Simulation summary

MnPd7 (space group P-6m2, hexagonal); DFT (r2SCAN); average volume per atom: 15.0 Å³/atom
In2Ga3O7(0001) surface (space group R-3m, rhombohedral); DFT (r2SCAN); WF: 3.23 eV
TaNbC (space group P3m1, trigonal); DFT (r2SCAN); B_0: 252 GPa
LiGe (space group P2/m); r2SCAN, from the optical spectrum; intraband plasma frequency: 6.93 eV
TaNbGeSi3(110) surface (space group P4mm, tetragonal); DFT (r2SCAN); WF: 4.08 eV
MgCrRhS4 (space group Imma), temperature: 300; DFT (r2SCAN); four-phonon contribution to the total scattering rate of heat-carrying phonons at 300 K (BTE, r2SCAN): 3.8 %; Λ at κ_cum/κ_L = 0.5 (r2SCAN phonon BTE, 300 K): 169.2 nm
Ba4Bi2Cd2O10(O2) (space group P1, triclinic); r2SCAN+rVV10; B_0: 98 GPa
Cu3GeS4(103) surface (space group I-42m, tetragonal); r2SCAN+rVV10; surface energy σ: 0.75 J m⁻²
FeHfTe (space group F-43m, cubic); hybrid DFT (HSE06); calculated min. direct gap: 2.26 eV
HfTiNb2O6N2 (space group P-1); DFT (r2SCAN); total magnetic moment per atom: 0.00 μ_B/atom
BeGa2O4 (space group Pnma, orthorhombic); DFT (r2SCAN); calculated band-gap energy: 3.64 eV
CsBaP (space group Pnma, orthorhombic); DFT (r2SCAN); G: 10 GPa; modulus of elasticity: 26 GPa
CeHf7O16 (space group C2); DFT (r2SCAN); B_0: 157 GPa
rock-salt SnTe (space group Fm-3m); hybrid DFT (HSE06); calculated min. direct gap: 0.17 eV; vs experiment: band gap 0.2 eV
Ta8MoGa2Sn (space group Cccm, orthorhombic); DFT (r2SCAN); total magnetic moment per atom: 0.00 μ_B/atom
Ag5Mn4Ga5CrTe15 (space group Cm, monoclinic); hybrid DFT (HSE06); ΔH_f: -0.46 eV/atom
NiAl2 (space group Fm-3m, cubic); DFT (r2SCAN); average volume per atom: 14.9 Å³/atom
Mg6MnS8 (space group Fm-3m, cubic); DFT (r2SCAN); calculated E_P at the smallest direct gap: 0.07 eV
Ca9Pd (space group P63/mcm, hexagonal); DFT (r2SCAN); B_0: 19 GPa
MgCu2Zn (space group Fm-3m, cubic); r2SCAN, quasi-harmonic to first order; mean linear thermal expansion coefficient at 300 K from r2SCAN: 21.3 ppm/°C; Grüneisen γ (300 K, r²SCAN): 2.19; r2SCAN thermal pressure coefficient at 300 K: 6.32 MPa/K
SbAs (space group Pnma); r2SCAN+rVV10; ΔH_f: 0.01 eV/atom
Mo4TcSiB2 (space group Fmm2, orthorhombic); r2SCAN with the coupling to phonons; γ (r2SCAN, with SOC correction if any): 24.12 mJ/(mol K²)
Sc2TiN2 (space group P-3m1, trigonal); r2SCAN+D4; average volume per atom: 13.0 Å³/atom
Li2Ag3ReO6 (space group C2/m, monoclinic); hybrid DFT (HSE06); average volume per atom: 12.4 Å³/atom
SrN4 (space group Pnma, orthorhombic); DFT (r2SCAN); total magnetic moment per atom: 0.00 μ_B/atom
Hf4GeN3 (space group P63/mmc, hexagonal); r2SCAN+rVV10; average volume per atom: 13.3 Å³/atom
Sc3Ti4N8 (space group R-3m, rhombohedral); DFT (r2SCAN); average volume per atom: 10.7 Å³/atom
SrZnOTe (space group R3m); DFT (r2SCAN); crystal density: 5.25 g/cm³; energy above the lowest-energy combination of other phases: 2 meV per atom; cohesive energy: 3.92 eV/atom
LaAuO2 (space group R-3m, rhombohedral); r2SCANh; calculated band-gap energy: 3.57 eV
magnesium polonide (space group P63mc, hexagonal); r2SCAN+rVV10; B_0: 33 GPa
Ni4SiB(0001) surface (space group P-6, hexagonal), no spin; DFT (r2SCAN); surface energy σ: 2.31 J m⁻²
SrCeCu2O4 (space group P2/m, monoclinic); r2SCAN+U; average volume per atom: 17.1 Å³/atom